{"formula": "zincite (zinc(II) oxide)", "case": "+1.6% uniaxial strain along [1-100]", "experiment": "unstrained ZnO (P63mc): volume 11.90 Å³/atom (293 K, diffraction)", "xc": "Tersoff (force field)", "volume per atom [Å^3/atom]": 12}
{"formula": "antifluorite disodium oxide", "experiment": "formation enthalpy -99.4 kcal/mol (anti-fluorite, 298 K)", "xc": "revPBE+D3", "ΔEf [eV atom⁻¹]": -1.4}
{"formula": "tetragonal CdSn3O4", "sg": "P4mm", "case": "on the lattice of MgSn3O4", "xc": "rev-vdW-DF2", "remark": "doubtful: the gap is so narrow that the bands may be inverted", "CBM effective mass [m₀]": 0.86}
{"formula": "tetragonal CaCdF4", "sg": "P4/mmm", "case": "+1.6% biaxial strain in the (100) plane, other dimensions held", "xc": "PBE", "CBM effective mass [m₀]": 0.52}
{"formula": "monoclinic Ge2Bi2Te5", "sg": "Cm", "case": "+0.75% uniaxial strain along [100]", "experiment": "unstrained Ge2Bi2Te5 (trigonal, P-3m1): density 7.17 g/cm³ (293 K, calculated from lattice parameters)", "xc": "r2SCAN", "cell length a [Å]": 13.88, "unit cell dimension b [Å]": 6.172, "unit cell dimension c [Å]": 9.755, "mass density [g/cm³]": 6.601, "average nearest-neighbor distance ⟨dNN⟩ [Å]": 2.849, "minimum first-shell coordination distance d_min of Bi [Å]": 2.931}
{"formula": "trigonal CuBiTe2", "sg": "P3m1", "xc": "r2SCAN", "calculated energy band gap [eV]": 0.0}
{"formula": "tetragonal BaCaHf2O6", "sg": "P4/mmm", "xc": "SevenNet-0 (machine-learned potential)", "lowest ω_opt(Γ) (< 0 if imaginary) [1/cm]": -122.8}
{"formula": "triclinic Hf3ZrN4", "sg": "P-1", "case": "C2/m order with 42% unlike pairs", "xc": "PBEsol", "volume per atom [Å^3/atom]": 11}
{"formula": "rhombohedral PtCu4", "sg": "R-3m", "case": "+1% biaxial strain in the (0001) plane", "xc": "MEAM (force field)", "volume per atom [Å^3/atom]": 13}
{"formula": "monoclinic HfPtSe4", "sg": "P2/m", "xc": "LDA", "remark": "doubtful: it includes the strain energy of another functional's geometry", "ΔEf [eV atom⁻¹]": -0.8}
{"formula": "hexagonal Co3Ge2", "sg": "P-6m2", "case": "+1.5% uniaxial strain along [0001]", "xc": "CHGNet 0.3.0 (machine-learned potential)", "volume per atom [Å^3/atom]": 13}
{"formula": "orthorhombic InSn", "sg": "Cmme", "case": "-4.5% biaxial strain in the (100) plane", "experiment": "unstrained InSn (phase not stated): band gap 0 eV (a metal, no gap)", "xc": "PBEsol", "calculated energy band gap [eV]": 0.0}
{"formula": "trigonal Mg4SnSiO8", "sg": "P3m1", "case": "on the lattice of Mg4GeSiO8", "xc": "revPBE", "calculated Eg (direct) [eV]": 2.966}
{"formula": "cubic TiS2", "sg": "Fd-3m", "experiment": "TiS2 (C2/m): volume 39.12 Å³/atom (diffraction)", "xc": "GFN1-xTB (tight binding)", "volume per atom [Å^3/atom]": 19}
{"formula": "tetragonal CoAgAl2", "sg": "P4/mmm", "xc": "PET-OMat-S (machine-learned potential)", "bulk modulus B0 [GPa]": 116}
{"formula": "orthorhombic PbO (lead monoxide)", "sg": "Pmn2_1", "case": "+1.5% biaxial strain in the (010) plane", "experiment": "unstrained PbO (phase not stated): band gap 2.8 eV", "xc": "HSE06@PBE", "calculated energy band gap [eV]": 2.6}